First-principles data

At the vdW-DF-cx level, B2 yttrium antimonide (remark: doubtful) shows a mean carrier speed at the Fermi energy of 3.306 10⁵ m/s. According to DFT-r2SCAN, Hf2 O1 Sn1 (Fdd2, no. 43) has a V/N of 18 Å3/atom. According to SOGGA, epsilon-Au3In ((001) in-plane biaxial strain of +2.25%) has an electronic DOS in a window of about ±0.2 eV centered on the Fermi energy of 0.323 states/eV per atom and a direction-averaged in-plane stress σip (positive for tension) of 2.192 GPa. According to SOGGA, K1 Na1 P1 Rb1 (P63mc, no. 186) has a bulk modulus B0 of 17 GPa. According to DFT-r2SCAN, BiInO3 (Pna21) (+2.25% biaxial strain in the (100) plane, other dimensions held) has an average nearest-neighbour interatomic distance of 2.166 Å, a minimum distance from O to its nearest neighbors of 2.159 Å and a longest center-to-vertex distance in the O coordination polyhedron of 2.489 Å. At the EAM (force field) level, WAu5 (Cmmm) (remark: doubtful: it relaxed to a cell whose proportions differ from the given one's by over 8%) shows a VRH shear modulus G of 27.36 GPa, a Hill-averaged Young's modulus of 77.66 GPa, a Hill-averaged Poisson ratio of 0.419, a speed of sound (longitudinal, polycrystalline) of 3.243 km/s, an aggregate shear-wave velocity VS of 1.210 km/s and a Debye temperature ΘD from the average sound velocity of 158.1 K. At the DFT-PBEsol level, Gd1 Sc1 Si1 (I4/mmm, no. 139) ((001) in-plane biaxial strain of +4.5%) shows a lattice constant a of 4.355 Å, a unit-cell edge length c of 15.14 Å, a density ρ of 5.329 g/cm3, an average nearest-neighbour interatomic distance of 2.926 Å, a minimum distance from Gd to its nearest neighbors of 3.003 Å and a longest center-to-vertex distance in the Gd coordination polyhedron of 3.175 Å. In the lab, unstrained Gd1 Sc1 Si1 (I4/mmm) shows a = 4.234, c = 15.443 Å (powder X-ray diffraction). According to DFT-HSE06, Ca1 Ga1 Pb1 Pt2 (P4/nmm, no. 129) has an electronic DOS in a window of about ±0.2 eV centered on the Fermi energy of 0.347 states/eV per atom.